Q: What does DFT (HSE06) give for Mn$_{2}$FeWO$_{6}$ (P1, #1)?
A: The band gap of the HSE06 run from which G0W0 starts is 2.14 eV.

Task: estimate the HSE06 result for Sc$_{3}$AlO$_{6}$ (R$\bar{3}$, #148).
Answer: calculated least direct gap 6.34 eV

Task: estimate the PBE result for Ca2BiH (I-42d) (no spin).
Answer: density 4.73 g/cm³ and cohesive energy 2.75 eV/atom

Q: What does PBE give for PbS$_{3}$O$_{6}$ (C2, #5)?
A: The volume is 18.9 Å³/atom.

Q: What does HSE06 give for GdBiO$_{3}$ (R$\bar{3}$, #148)?
A: The calculated band gap is 3.89 eV.
Experiment gives GdBiO3 (fluorite-type cubic, Fm-3m) a band gap of 2.25 eV (powder, UV-Vis diffuse reflectance).

Q: What does r²SCAN give for Cu$_{2}$CoMnS$_{4}$ (P$\bar{4}$2$_{1}$m, #113)?
A: The density is 4.23 g/cm³, the energy above competing phases is 54 meV/atom, the cohesive energy is 3.98 eV/atom and the states at Fermi level is 0.44 per eV per atom.

Task: estimate the r2SCAN+U result for MgFeF$_{6}$ (I4/mmm, #139).
Answer: magnetic moment 0.50 μB/atom

Q: What does HSE06 give for NaAg$_{3}$I$_{4}$ (P$\bar{4}$3m, #215)?
A: The calculated least direct gap is 2.97 eV.